{"compound": "Mg3Al2N4", "space_group": "C2/c", "system": "+3% axial strain along [001] at fixed cross-section", "method": "TPSS", "theoretical smallest direct gap [eV]": 2.457}
{"compound": "In2Se", "space_group": "I4/mmm", "method": "DFT-PBEsol", "lowest optical phonon at the zone centre (negative if imaginary) [cm⁻¹]": 66.68}
{"compound": "Ru2Co2PtSi10", "space_group": "R3m", "method": "DFT-r2SCAN", "volume [Å³ per atom]": 14}
{"compound": "Ni5Se8", "space_group": "C2/m", "method": "PET-OMat-S (machine-learned potential)", "shear modulus (Hill average) [GPa]": 32.73, "Young's modulus (Hill average) [GPa]": 84.30}
{"compound": "TiMoSe2Te2", "space_group": "P-6m2", "method": "rev-vdW-DF2", "formation energy [eV per atom]": -0.6}
{"compound": "tetragonal ZrAl3", "system": "+1.5% (001) biaxial strain", "method": "DFT-PBE", "density of states within about 0.2 eV of the Fermi level [states/eV per atom]": 0.288, "energy relative to the unstrained cell [meV/atom]": 6.010, "mean in-plane stress, positive in tension [GPa]": 3.502}
{"compound": "cubic perovskite CsPbCl3", "system": "+1.6% (111) biaxial strain", "method": "GW (G0W0 from PBE)", "theoretical band gap [eV]": 3.1}
{"compound": "NiPS3", "space_group": "C2/m", "system": "(001) in-plane biaxial strain of +1%, no out-of-plane cell relaxation", "method": "DFT-r2SCAN", "theoretical band gap [eV]": 1.4, "observed": "NiPS3 (C2/m): optical gap 1.8 eV (roughly, the onset of absorption above weak d–d peaks, between 10 and 400 K, by spectroscopic ellipsometry, on a single crystal)"}
{"compound": "SiO2", "space_group": "Ima2", "system": "+1.6% biaxial strain in the (001) plane, other dimensions held", "method": "DFT-PBEsol", "remark": "doubtful", "hole mass (harmonic mean over directions) [m_e]": 5.186}
{"compound": "HfSiC2", "space_group": "P63mc", "method": "DFT-PBE", "mean electron effective mass [electron masses]": 0.52}
{"compound": "ordered Sn0.2Si0.8C", "space_group": "I-4", "method": "DFT-PBEsol", "static dielectric constant": 11}
{"compound": "ordered In0.5Ga0.5S0.5Se0.5", "space_group": "P3m1", "system": "+3% (0001) biaxial strain", "method": "DFT (LDA)", "remark": "doubtful: the gap is so narrow that the bands may be crossed or inverted", "theoretical smallest direct gap [eV]": 0.160}
{"compound": "NbTiAl10", "space_group": "P312", "method": "DFT-PBE", "formation energy [eV per atom]": -0.2}
{"compound": "Pb2TiSnO6", "space_group": "Pmm2", "system": "+0.5% (010) biaxial strain", "method": "vdW-DF-cx", "mean electron effective mass [electron masses]": 0.59}
{"compound": "SnSi2Ge3", "space_group": "I-4m2", "system": "+1.5% (001) biaxial strain", "method": "DFT-r2SCAN", "lowest optical phonon at the zone centre (negative if imaginary) [cm⁻¹]": 68.18}
{"compound": "ordered W0.5Mo0.5SeTe", "space_group": "P3m1", "method": "HSEsol", "theoretical band gap [eV]": 1.0}
{"compound": "calcite-type FeCO3", "system": "uniaxial strain ∥ [1-100]: +1.5%", "method": "DFT-r2SCAN", "theoretical band gap [eV]": 0.0}
{"compound": "BaYCr2O6", "space_group": "P-1", "method": "DFT-r2SCAN", "largest spin moment on one atom [μB]": 2.720}
{"compound": "HfNbN2", "space_group": "P-6m2", "system": "at 5 GPa", "method": "DFT-PBEsol", "lattice constant a [Å]": 3.005, "lattice constant c [Å]": 5.466, "density [g/cm³]": 11.63, "mean distance to the nearest neighbour [Å]": 2.198, "shortest distance from Hf to its first shell of neighbours [Å]": 2.230, "longest distance from Hf to its first shell of neighbours [Å]": 2.230}
{"compound": "B1 GeC", "system": "-3% (001) biaxial strain", "method": "DFT-r2SCAN", "density [g/cm³]": 7.033, "mean distance to the nearest neighbour [Å]": 2.109, "shortest distance from C to its first shell of neighbours [Å]": 2.109, "longest distance from C to its first shell of neighbours [Å]": 2.247, "strain normal to the (001) plane [%]": 3.343}
{"compound": "AuMnSb", "space_group": "I-4m2", "method": "LAK", "density of states within about 0.4 eV of the Fermi level [states/eV per atom]": 0.127, "largest spin moment on one atom [μB]": 4.370, "observed": "AuMnSb (F-43m): ordered moment 4.2 μB (for Mn)"}
{"compound": "AlVAs2I2", "space_group": "Amm2", "method": "PBE+D3(BJ)", "density of states within about 0.4 eV of the Fermi level [states/eV per atom]": 0.498, "largest spin moment on one atom [μB]": 2.326}
{"compound": "ordered W0.5Mo0.5O3", "space_group": "Pmma", "method": "MACE-MPA-0 (machine-learned potential)", "volume [Å³ per atom]": 14}
{"compound": "CaPbHf2O6", "space_group": "P4/mmm", "method": "SevenNet-0+D3(BJ) (machine-learned potential)", "lowest optical phonon at the zone centre (negative if imaginary) [cm⁻¹]": -194.6}
{"compound": "zinc-blende CdS", "space_group": "F-43m", "system": "+2% uniaxial strain along [111]", "method": "PBE+D3(BJ)", "theoretical band gap [eV]": 1.1, "observed": "unstrained CdS (sphalerite, F-43m): band gap 2.42 eV (298 K)"}
{"compound": "Na2CoGaO4", "space_group": "C2/m", "method": "DFT-r2SCAN", "theoretical band gap [eV]": 2.0}
{"compound": "Sn2Si6C7Ge", "space_group": "P3m1", "system": "+0.8% (0001) biaxial strain", "method": "DFT-PBE", "remark": "doubtful", "shortest distance from Ge to its first shell of neighbours [Å]": 2.304}
{"compound": "YAlPb", "space_group": "Cmcm", "method": "SevenNet-l3i5 (machine-learned potential)", "remark": "doubtful: it relaxed to a cell whose proportions differ from the given one's by over 8%", "shear modulus (Hill average) [GPa]": 17.57, "Young's modulus (Hill average) [GPa]": 48.22, "Poisson's ratio (Hill average)": 0.372, "longitudinal speed of sound in a polycrystal [km/s]": 3.528, "transverse speed of sound in a polycrystal [km/s]": 1.590, "elastic Debye temperature [K]": 180.8}
{"compound": "CuO2", "space_group": "Fd-3m", "system": "(001) in-plane biaxial strain of +2%, no out-of-plane cell relaxation", "method": "DFT-PBE", "net magnetic moment [μB per atom]": 0.3}
{"compound": "InGaN2", "space_group": "P3m1", "system": "-1% biaxial strain in the (10-10) plane", "method": "GFN1-xTB (tight binding)", "energy relative to the unstrained cell [meV/atom]": 1.497, "mean in-plane stress, positive in tension [GPa]": -1.603}
{"compound": "1:2 ordered perovskite Ba3CoTa2O9", "method": "DFT-PBEsol", "net magnetic moment [μB per atom]": 0.2, "observed": "saturation moment per atom 0.1033 μB (hexagonal (trigonal) triple perovskite, powder, 2.1 K, magnetisation isotherm)"}
{"compound": "PbGeC2", "space_group": "P-4m2", "method": "HSE06@PBE", "theoretical smallest direct gap [eV]": 1.145}